Calculated properties

We ran DFT (PBEsol) on BiHf2NaO6 in #146 (uniaxial strain ∥ [11-20]: +1%) and found that its lowest optical phonon at the zone centre (negative if imaginary) is 101.5 cm⁻¹, its mean electronic relative permittivity is 5.086 and its long-wavelength refractive index (mean over directions) is 2.255.
When Cu2K2S4Th in #12 (ε_biax = +0.5% in the (100) plane) is calculated with r2SCAN meta-GGA, the longest distance from K to its first shell of neighbours is 3.761 Å and the strain normal to the (100) plane is -0.260 %.
When Pt2S2Se2SnTe2 in #8 is calculated with rVV10, the calculated band gap is 0.0 eV.
When NaAgF2 in P21/m (-1% uniaxial strain along [100]) is calculated with HSE06 hybrid DFT, the calculated smallest direct gap is 3.196 eV.
When AgCsO2 in #15 is calculated with DFT (PBEsol), the calculated smallest direct gap is 1.471 eV.
When half-Heusler TiIrSb in F-43m is calculated with AK13, the mean electron effective mass is 0.69 electron masses.
We ran HSE06 hybrid DFT on ordered Sr0.5Ca0.5HgSn in #156 and found that its bulk modulus is 44 GPa.
When Cd4Co in I4/m (+2.25% biaxial strain in the (001) plane, other dimensions held) is calculated with r2SCAN meta-GGA (remark: doubtful), the lowest optical phonon at the zone centre (negative if imaginary) is 15.73 cm⁻¹.
We ran DFT (PBEsol) on Li3AgCl4 in R3m (+2% biaxial strain in the (0001) plane, other dimensions held) (remark: without LO-TO splitting) and found that its highest zone-center phonon frequency is 388 cm⁻¹.
We ran HISS+SOC on Pt2Se6Sn in #12 and found that its calculated band gap is 0.9 eV.
We ran HSE06 hybrid DFT on α-Al4C4Si (biaxially strained by +1.5% in the (0001) plane, cell otherwise fixed) and found that its calculated smallest direct gap is 2.644 eV, its energy relative to the unstrained cell is 7.669 meV/atom and its mean in-plane stress, positive in tension is 7.098 GPa. Experimentally, unstrained Al4C4Si (hexagonal wurtzite-type Al4C4Si, P63mc) has a smallest direct gap of 3.2 eV (phase modulated spectroscopic ellipsometry).
We ran HSE06 hybrid DFT on Cs3BrCl2 in Cmcm (remark: doubtful: it includes the strain energy of another functional's geometry) and found that its energy of mixing from CsCl and CsBr in the P63/mmc structure is 3.438 meV/atom.
When Hf2ZrS3Se3 in P3m1 is calculated with HSE06+D3, the volume is 24 Å³ per atom.
We ran rVV10 on CNH6F in #160 and found that its calculated band gap is 5.8 eV.
When AsBa2PZn in #46 is calculated with PET-MAD-S 1.6+D3(BJ) (machine-learned potential), the transverse speed of sound in a polycrystal is 1.704 km/s and the elastic Debye temperature is 186.2 K.
When AlMoNi2 in #123 is calculated with r2SCAN meta-GGA, the volume is 12 Å³ per atom.
We ran DFT (PBEsol) on CuF6Sn in #2 (remark: doubtful: the gap is so narrow that the bands may be crossed or inverted) and found that its calculated band gap is 0.1 eV.
When ScGa2Al2N5 in R3m (+1% biaxial strain in the (0001) plane) is calculated with HSE12, the calculated smallest direct gap is 4.142 eV, the energy relative to the unstrained cell is 3.072 meV/atom and the mean in-plane stress, positive in tension is 4.213 GPa.
We ran r2SCAN meta-GGA on ordered LiSn0.5Ge0.5Se0.5S1.5 in #8 and found that its volume is 23 Å³ per atom.
When AgMgTi4Zr6 in #139 is calculated with optB86b-vdW (remark: doubtful: it includes the strain energy of another functional's geometry), the formation energy is 0.0 eV per atom.
We ran SOGGA on ordered Ga0.5Al0.5P in #166 and found that its volume is 20 Å³ per atom.
When Y2Sc2Se3S in Pm (-1% biaxial strain in the (001) plane) is calculated with r2SCAN meta-GGA, the density of states within about 0.2 eV of the Fermi level is 0.239 states/eV per atom, the energy relative to the unstrained cell is 2.034 meV/atom and the mean in-plane stress, positive in tension is -1.474 GPa.
When CuNaSe in #187 is calculated with DFT (PBEsol), the bulk modulus is 45 GPa.
We ran PET-OMAD-S (machine-learned potential) on FeMn3 in #221 and found that its volume is 10 Å³ per atom.
We ran DFT-LDA on ordered PbSi0.25Ge0.75 in #160 and found that its density of states within about 0.2 eV of the Fermi level is 0.377 states/eV per atom.
We ran DFT-LDA on Cd6S2Se3Te in #156 (remark: doubtful: it includes the strain energy of another functional's geometry) and found that its formation energy is -0.5 eV per atom.
We ran rVV10 on TlCdFI2 in P21/m (remark: doubtful) and found that its hole mass (harmonic mean over directions) is 0.623 m_e.
We ran r²SCANh on ordered GaP0.4As0.4Sb0.2 in #160 (under 1.5 GPa pressure) and found that its calculated smallest direct gap is 0.745 eV.
When BiSbSc2 in #194 is calculated with r2SCAN meta-GGA, the lowest optical phonon at the zone centre (negative if imaginary) is 57.60 cm⁻¹.
When wurtzite gallium phosphide (ε_biax = +2.4% in the (10-10) plane) is calculated with DFT-LDA, the volume is 21 Å³ per atom. In experiments on unstrained GaP (F-43m), the volume is 20.24 Å³/atom (diffraction).
We ran DFT (PBEsol) on CdCu2S2SnTe2 in #42 (under 2 GPa pressure) and found that its calculated band gap is 0.0 eV.
We ran ωB97X on AgCaCsH4 in #107 and found that its calculated smallest direct gap is 7.699 eV.